[TPSSh] magnesium mercury zinc sulfide (MgHg2Zn5S8) [P3m1], antimony at the zinc position (site 4 of 5), 1/15 substitution: theoretical largest Eg near the Fermi energy = 0.864 eV, M_tot per cell = 1 μ_B, maximum local spin moment = 0.427 μ_B
[HSE06+D3(BJ)] InGaSe2 [P-6m2], S substituting for Se (site 2 of 4), 1 in 24: theoretical largest Eg near the Fermi energy = 1.276 eV, theoretical ε(lowest unoccupied) − ε(highest occupied) = 1.276 eV
[DD-RSH-CAM] S [P32], magnesium substitutional (site 1 of 2), 1/27 substitution: theoretical largest Eg near the Fermi energy = 3.174 eV, theoretical ε(lowest unoccupied) − ε(highest occupied) = 3.174 eV [measured: undoped S (Fddd): band gap = 2.5 eV]
[GW (G₀W₀@r2SCAN)] Rb2Cu2TiS4 [P42/mcm]: theoretical largest Eg near the Fermi energy = 2.861 eV, theoretical ε(lowest unoccupied) − ε(highest occupied) = 2.861 eV [measured: optical gap = 2.19 eV (at an unstated temperature, from optical measurements)]
[DFT-HSE06] Al21Si2P10As9 [P1], two solute atoms near each other: theoretical largest Eg near the Fermi energy = 1.371 eV, theoretical ε(lowest unoccupied) − ε(highest occupied) = 1.371 eV
[DFT (LDA)] SiC2N4 [Pn-3m], silver at the silicon position, 1/4 substitution: theoretical largest Eg near the Fermi energy = 2.640 eV, theoretical ε(lowest unoccupied) − ε(highest occupied) = 0.000 eV
[DFT-PBEsol] anatase TiO2, palladium at the titanium position, 10% Pd substitution: theoretical largest Eg near the Fermi energy = 1.649 eV, theoretical ε(lowest unoccupied) − ε(highest occupied) = 1.649 eV [measured: undoped TiO2 (anatase, I41/amd): band gap = 3.2 eV]
[DFT-PBEsol] molybdenum zinc indium fluoride (MoZnInF6) [P312], neutral copper in an interstitial position, 27-atom host supercell: theoretical largest Eg near the Fermi energy = 0.619 eV, theoretical ε(lowest unoccupied) − ε(highest occupied) = 0.116 eV